Simulation summary

tetragonal Bi₂LaO₄Br (space group P4/mmm, tetragonal) / MACE-MPA-0 (machine-learned potential) (remark: without LO-TO splitting) / top zone-centre optical mode: 491 1/cm
orthorhombic Ni₆CuNb (space group Cmmm, orthorhombic), (001)-plane biaxial strain: -3% / DFT (r2SCAN) (remark: without LO-TO splitting) / top zone-centre optical mode: 307 1/cm
tetragonal Hg₃AuPt₂ (space group P4/mmm, tetragonal), P = 3 GPa / hybrid DFT (HSE06) (remark: without LO-TO splitting) / top zone-centre optical mode: 147 1/cm
monoclinic PdSiS₃ (space group C2/m, monoclinic) / r2SCAN+rVV10 (remark: without LO-TO splitting) / top zone-centre optical mode: 570 1/cm
tetragonal AuLa₂LiO₂Te₂ (space group P-4m2, tetragonal), (001)-plane biaxial strain: +0.75% / DFT (r2SCAN) (remark: without LO-TO splitting) / top zone-centre optical mode: 403 1/cm
trigonal W₂V (space group P-3m1, trigonal) / DFT (PBEsol) (remark: without LO-TO splitting) / top zone-centre optical mode: 271 1/cm
cubic SnRu (space group Pm-3m, cubic) / DFT (r2SCAN) (remark: without LO-TO splitting) / top zone-centre optical mode: 162 1/cm
3C-SiC (space group F-43m, cubic), (111)-plane biaxial strain: -0.5% / DFT (r2SCAN) (remark: without LO-TO splitting) / top zone-centre optical mode: 809 1/cm [measured: unstrained SiC (3C (zinc blende), F-43m): highest zone-centre phonon = 797.5 cm⁻¹ (292 K, FTIR reflectance)]
tetragonal SnGeSi₆ (space group P-42m, tetragonal) / PET-OMAD-S (machine-learned potential) (remark: without LO-TO splitting) / top zone-centre optical mode: 466 1/cm
monoclinic Sn₃Pb₃SeS₅ (space group Cm, monoclinic) / hybrid DFT (HSE06) (remark: without LO-TO splitting) / top zone-centre optical mode: 240 1/cm
tetragonal RuV₂ (space group P4/mmm, tetragonal) / GAM (remark: without LO-TO splitting) / top zone-centre optical mode: 325 1/cm
orthorhombic BiSbIn₂O₆ (space group Pmn2₁, orthorhombic), ε = +2% along [001], all other strain components zero / DFT (r2SCAN) (remark: without LO-TO splitting) / top zone-centre optical mode: 563 1/cm
trigonal Zr₂HfSiC₄ (space group P3m1, trigonal), (11-20)-plane biaxial strain: +1.5% / DFT (PBEsol) (remark: without LO-TO splitting) / top zone-centre optical mode: 730 1/cm
Cd5SSe2Te2 (space group R3m) / DFT (r2SCAN) (remark: without LO-TO splitting) / top zone-centre optical mode: 272 1/cm
orthorhombic BiAl₆Ba₂Sb (space group Amm2, orthorhombic) / DFT (PBEsol) (remark: without LO-TO splitting) / top zone-centre optical mode: 324 1/cm
rhombohedral LuCsSTe (space group R3m, rhombohedral) / DFT (r2SCAN) (remark: without LO-TO splitting) / top zone-centre optical mode: 227 1/cm
triclinic GaPSSe₃ (space group P1, triclinic), lattice fixed to that of GaAsSSe₃ / PBE0 (remark: without LO-TO splitting) / top zone-centre optical mode: 516 1/cm
monoclinic AlSc₂N₃ (space group C2/m, monoclinic), applied [010]–[100] shear of +2.25% / hybrid DFT (HSE06) (remark: without LO-TO splitting) / top zone-centre optical mode: 779 1/cm
MgCu4P2 (space group P42/mnm) / SevenNet-0 (machine-learned potential) (remark: without LO-TO splitting) / top zone-centre optical mode: 344 1/cm
tetragonal AlGa₂InSb₄ (space group P-42m, tetragonal), (001)-plane biaxial strain: -1% / DFT (r2SCAN) (remark: without LO-TO splitting) / top zone-centre optical mode: 315 1/cm
cubic Cs₃SO₄F (space group P-43m, cubic) / SevenNet-0 (machine-learned potential) (remark: without LO-TO splitting) / top zone-centre optical mode: 993 1/cm
tetragonal In₂SrSe₄ (space group I422, tetragonal) / r2SCAN+D3(BJ) (remark: without LO-TO splitting) / top zone-centre optical mode: 248 1/cm
monoclinic ZnCaP (space group C2/m, monoclinic) / PET-MAD-S 1.6+D3(BJ) (machine-learned potential) (remark: without LO-TO splitting) / top zone-centre optical mode: 295 1/cm
orthorhombic Bi₃AuCu₂Sr₆ (space group Immm, orthorhombic), lattice fixed to that of Ca₆Cu₂AuBi₃ / DFT (PBEsol) (remark: without LO-TO splitting) / top zone-centre optical mode: 165 1/cm
monoclinic BiSCl (space group P2₁/m, monoclinic) / MACE-MPA-0+D3(BJ) (machine-learned potential) (remark: without LO-TO splitting) / top zone-centre optical mode: 279 1/cm
cubic MoNb (space group Fd-3m, cubic) / HSE03 (remark: without LO-TO splitting) / top zone-centre optical mode: 264 1/cm
TiTaCr4 (space group F-43m) / MACE-MPA-0 (machine-learned potential) (remark: without LO-TO splitting) / top zone-centre optical mode: 305 1/cm
Ge2Se3 (space group R-3) / r2SCAN+rVV10 (remark: without LO-TO splitting) / top zone-centre optical mode: 211 1/cm
monoclinic BiSb₃STe₅ (space group Pm, monoclinic), [001] axis strained uniaxially by +2.4% / rVV10 (remark: doubtful: differences from other cells or methods may come from unequal k-meshes, smearings or other settings; without LO-TO splitting) / top zone-centre optical mode: 166 1/cm
InGaPAs (space group P3m1) / PET-OMAD-S (machine-learned potential) (remark: without LO-TO splitting) / top zone-centre optical mode: 348 1/cm
monoclinic TlCaSbBr₂Cl₄ (space group C2, monoclinic), [001] axis strained uniaxially by -1.5% / DFT (r2SCAN) (remark: without LO-TO splitting) / top zone-centre optical mode: 239 1/cm
orthorhombic CuCa₂O₃ (space group Immm, orthorhombic), [100] axis strained uniaxially by -3% / optB88-vdW (remark: without LO-TO splitting) / top zone-centre optical mode: 619 1/cm [measured: unstrained CuCa2O3 (Immm): highest zone-centre phonon = 670 cm⁻¹ (powder, FTIR transmission)]